Computed values

Crystal, Space group, System, experiment, Method, Remark, Volume [A^3/atom]
c-BN, -, -, volume 5.91 Å³/atom (diffraction), PBEsol+D3, -, 5.9
AlGa₃InN₅, #160, -, -, GFN1-xTB (tight binding), -, 13.6
Mg4Hg3O7, I4/mmm, -, -, DFT (r2SCAN), -, 12.0
AlInSe₃, #12, P = 6 GPa, -, SevenNet-l3i5+D3(BJ) (machine-learned potential), doubtful: it relaxed to a cell whose proportions differ from the given one's by over 8%, 21.9
Ga2AlAs3, I-4m2, -, -, N12, -, 22.4
BiO₂S₂Sb, #63, -, -, DFT (r2SCAN), -, 18.3
CaO, -, (111)-plane biaxial strain: -2%, unstrained CaO (Fm-3m): volume 13.91 Å³/atom (diffraction), MS0, -, 13.7
Ba₂LaO₆Ru, #148, uniaxially strained by +1% along [11-20], unstrained Ba2LaO6Ru (P-1): volume 15.59 Å³/atom (diffraction), hybrid DFT (HSE06), not the ground state, 15.6
Cd3HgSe4, R3m, -, -, Stillinger-Weber (force field), -, 27.8
La2PtCu3, Pmm2, -, -, DFT (PBEsol), -, 20.4
Ga₂PSb, #160, (0001)-plane biaxial strain: -1.2%, -, DFT (r2SCAN), -, 24.0
ClKO₃ phase II, #160, -, ClKO3 (P21/m): volume 17.05 Å³/atom (diffraction), DFT (r2SCAN), -, 15.9
scheelite-type CaO₄W, -, P = 12 GPa, "CaO4W (I41/a) at ambient pressure: volume 13.04 Å³/atom (298 K, diffraction)", PET-OMat-S (machine-learned potential), -, 12.0
ScInTeS5, P1, -, -, DFT (r2SCAN), -, 28.5
CSi₄, #12, -, -, DFT (LDA), -, 15.2
BiNaO₆Sc₂, #146, -, -, r²SCAN+D3(BJ)-ATM, -, 12.6